DFT results

[PBEsol] KNaCa₂F₂Br₄ (space group Amm2) (remark: doubtful): hole effective mass mh* harmonically averaged over directions = 1.649 m₀
[WC] Hf₄CO (space group P2/m): formation energy = -1.3 eV/atom
[optPBE-vdW] ZrNbMo (space group P3m1): ρλ perpendicular to the c-axis = 7.773 10⁻¹⁶ Ω m², c-axis resistivity–mean free path product = 6.385 10⁻¹⁶ Ω m²
[HSE06] magnesium ditantalate (space group C2/m): calculated band-gap energy = 6.2 eV [experimental value: MgTa2O6 (P42/mnm): optical gap = 4.28 eV (at an unstated temperature, from the absorption edge in transmission, on a single crystal)]
[optB88-vdW] PdIrGe (space group P6₃mc): calculated band-gap energy = 0.0 eV
[BLYP] K₂HfF₄BrCl (space group Cm), external pressure of 6 GPa: average volume per atom = 19 Å3/atom
[MACE-MPA-0 (machine-learned potential)] KLi₄NBr₂ (space group R-3m): bulk modulus = 32 GPa
[r2SCAN] YAuSe₂ (space group R-3m): average volume per atom = 30 Å3/atom
[PBEsol] Pb₄SSe₂Te (space group P2/m), -1.6% biaxial strain parallel to (001) (remark: without LO-TO splitting): highest Γ-point phonon frequency = 167 cm-1
[PBEsol] MnPb₂ (space group I4/mcm), keeping the MnSn₂ lattice: DOS within ~0.4 eV of EF = 0.639 states/eV per atom, spin polarization around the Fermi energy = -18.83 %, maximum zone-centre phonon frequency ω_max of the modelled cell = 230.6 cm-1, highest spin moment of any atom = 2.390 Bohr magnetons
[HSE06] HfZrAl (space group P63/mmc): bulk modulus = 113 GPa
[SCAN0] MgBeSi₂As₄ (space group I-4): calculated band-gap energy = 2.6 eV
[r2SCAN] VGeAs (space group I4mm), keeping the NbGeAs lattice: lowest ω_opt(Γ) (< 0 if imaginary) = 109.5 cm-1
[r2SCAN] KAlSbH (space group R3m): me* = 0.39 m₀
[PBEsol] Ti₂V₃Fe (space group R-3m): elastic stiffness coefficient c33 = 273.9 GPa, elastic stiffness coefficient c44 = 71.79 GPa, νH = 0.345, isotropic aggregate VP = 6.637 km s⁻¹, polycrystalline shear wave velocity = 3.226 km s⁻¹, θD from the mean sound velocity = 451.1 K
[r2SCAN] CsKNa₂Se₂ (space group P4mm): average volume per atom = 32 Å3/atom